Crystal, Symmetry, Case, Method, Result, measured
ordered GeSe0.25S0.75, "R3m, #160", -, PBE, unit-cell parameter a 7.697 Å; cell parameter along the c axis 10.15 Å; ρ_calc 4.454 g/cc; average distance from each atom to its closest neighbor 2.556 Å, -
Sc2OsCo2Ga10, "P4/mbm, #127", -, PBE, unit-cell parameter a 8.614 Å; cell parameter along the c axis 6.337 Å, -
HgGaSn2O6, "R3, #146", +3% biaxial strain in the (0001) plane, PBEsol, unit-cell parameter a 5.683 Å; cell parameter along the c axis 13.69 Å; ρ_calc 7.855 g/cc; average distance from each atom to its closest neighbor 2.106 Å; shortest O–neighbor distance in the first coordination shell 2.015 Å; d_max from O to its first coordination shell 2.285 Å, -
PrTiFe11, "Imm2, #44", -, PBE, unit-cell parameter a 4.698 Å; b-axis lattice constant 8.591 Å; cell parameter along the c axis 8.583 Å, -
ordered Ga0.5Al0.5N, "P3m1, #156", +1% biaxial strain in the (0001) plane, PBEsol, unit-cell parameter a 3.179 Å; cell parameter along the c axis 5.074 Å; ρ_calc 4.663 g/cc; average distance from each atom to its closest neighbor 1.917 Å; shortest Al–neighbor distance in the first coordination shell 1.902 Å; d_max from Al to its first coordination shell 1.919 Å, -
CdZnS2, P-4m2, at 4.5 GPa, PBEsol, unit-cell parameter a 3.850 Å; cell parameter along the c axis 5.575 Å; ρ_calc 4.862 g/cc; average distance from each atom to its closest neighbor 2.336 Å; shortest Zn–neighbor distance in the first coordination shell 2.293 Å; d_max from Zn to its first coordination shell 2.293 Å, -
La2TiO5, "Pnma, #62", -, PBE, unit-cell parameter a 11.06 Å; b-axis lattice constant 3.933 Å; cell parameter along the c axis 11.54 Å; ρ_calc 5.367 g/cc; average distance from each atom to its closest neighbor 2.084 Å; shortest La–neighbor distance in the first coordination shell 2.394 Å, "a = 11.007, b = 3.944, c = 11.4 Å (293 K, diffraction, on the paper's own axes), density 5500 kg/m³"
SnSi2, "P-3m1, #164", -, r2SCAN, unit-cell parameter a 4.054 Å; cell parameter along the c axis 10.25 Å; ρ_calc 3.981 g/cc; average distance from each atom to its closest neighbor 2.461 Å; d_min(Sn–any atom) 2.586 Å, -
RuAl2, "I4/mmm, #139", at 8 GPa, PBE, unit-cell parameter a 3.106 Å; cell parameter along the c axis 8.343 Å; ρ_calc 6.399 g/cc; average distance from each atom to its closest neighbor 2.571 Å; shortest Al–neighbor distance in the first coordination shell 2.571 Å; d_max from Al to its first coordination shell 3.106 Å, RuAl2 (Fddd) at ambient pressure: density 6.206 g/cm³ (X-ray)
hexagonal close-packed nickel, -, spins ferromagnetic, PBE, unit-cell parameter a 2.485 Å; cell parameter along the c axis 4.081 Å; ρ_calc 8.930 g/cc; average distance from each atom to its closest neighbor 2.485 Å, "Ni (Fm-3m): density 8.8 g/cm³; Ni (α, hcp, P63/mmc): a = 2.5, c = 4.09 Å"
Bi8Te9, "R-3m, #166", -, r2SCAN+D3(BJ), unit-cell parameter a 4.414 Å; cell parameter along the c axis 105.7 Å; ρ_calc 7.880 g/cc; average distance from each atom to its closest neighbor 3.094 Å; shortest Te–neighbor distance in the first coordination shell 3.059 Å; d_max from Te to its first coordination shell 3.265 Å, "a = 4.41, c = 103 Å (diffraction)"
YAg2AlH8, I-4, -, PBEsol, unit-cell parameter a 4.782 Å; cell parameter along the c axis 10.31 Å; ρ_calc 4.783 g/cc; average distance from each atom to its closest neighbor 1.800 Å, -
GaAl6As7, R3m, -, PBE, unit-cell parameter a 4.056 Å; cell parameter along the c axis 69.50 Å; ρ_calc 3.804 g/cc; average distance from each atom to its closest neighbor 2.482 Å; shortest As–neighbor distance in the first coordination shell 2.480 Å; d_max from As to its first coordination shell 2.490 Å, -
SrAgOF, "P4/nmm, #129", at 2 GPa, PBE, unit-cell parameter a 3.801 Å; cell parameter along the c axis 8.641 Å; ρ_calc 6.131 g/cc; average distance from each atom to its closest neighbor 2.481 Å; shortest F–neighbor distance in the first coordination shell 2.435 Å; d_max from F to its first coordination shell 2.688 Å, -
Ho2NiGe3, "P6/mmm, #191", -, PBE, unit-cell parameter a 8.204 Å; cell parameter along the c axis 4.022 Å, -
chalcopyrite CuGaSe2, I-42d, +1.5% biaxial strain in the (001) plane, PBE, unit-cell parameter a 5.757 Å; cell parameter along the c axis 11.07 Å; ρ_calc 5.272 g/cc; average distance from each atom to its closest neighbor 2.453 Å; shortest Se–neighbor distance in the first coordination shell 2.444 Å; d_max from Se to its first coordination shell 2.479 Å, "unstrained CuGaSe2 (I-42d): a = 5.618 Å; unstrained CuGaSe2 (chalcopyrite, I-42d): density 5.56 g/cm³"